[PBE+D3(BJ)] Hg2 I1 P1 [R3m, rhombohedral], uniaxial strain ε = +1.2% along [11-20]: lattice constant a = 4.362 Å, lattice constant c = 22.98 Å, density = 7.287 g/cm³, mean distance to the nearest neighbour = 2.611 Å, shortest distance from Hg to its first shell of neighbours = 2.443 Å, longest distance from Hg to its first shell of neighbours = 2.542 Å
[r2SCAN] Ge1 Pd3 Pt3 Si2 [P-62m, hexagonal], +2.4% isotropic strain within the (0001) plane: volume = 15 Å³ per atom
[PBE0] ordered In0.5Ga0.5N [P3m1, trigonal]: calculated band gap = 2.1 eV [experimental value: In0.5Ga0.5N (alloy, wurtzite, P63mc): band gap 1.75 eV (film, 295 K, optical absorption)]
[LDA (VWN)] BaAu4Bi2 [R-3m]: density of states within about 0.2 eV of the Fermi level = 0.346 states/eV per atom
[MACE-MPA-0 (machine-learned potential)] SiZrO4 [P-4m2]: volume = 11 Å³ per atom [experimental value: SiZrO4 (I41/amd): volume 10.90 Å³/atom (diffraction)]
[PBE+D3(BJ)] PtSSe [C2/m]: shortest distance from Se to its first shell of neighbours = 2.506 Å, longest distance from Se to its first shell of neighbours = 2.515 Å
[PET-OMat-S (machine-learned potential)] ordered Hf0.5Zr0.25Ti0.25O2 [Cm, monoclinic], uniaxial strain ε = -1.5% along [001]: volume = 14 Å³ per atom
[PBEsol] Mo4 N3 [I4/mmm, tetragonal]: energy of formation = -0.4 eV per atom
[r²SCAN+SOC] Ge2 Si2 Ta1 W1 [Amm2, orthorhombic] (remark: doubtful: it includes the strain energy of another functional's geometry): energy of formation = -0.1 eV per atom
[r2SCAN] AlB2-type TiB2 [P6/mmm, hexagonal], +3.38% [0001]/[1-100] shear strain: density of states within about 0.2 eV of the Fermi level = 0.125 states/eV per atom, energy relative to the unstrained cell = 8.006 meV/atom, shear stress = 8.903 GPa
[MACE-MPA-0 (machine-learned potential)] calcite-type GaBO3 (remark: without LO-TO splitting): top optical phonon = 1189 cm⁻¹
[LDA] ordered NaI0.5Br0.5 [P4/mmm, tetragonal]: calculated band gap = 3.5 eV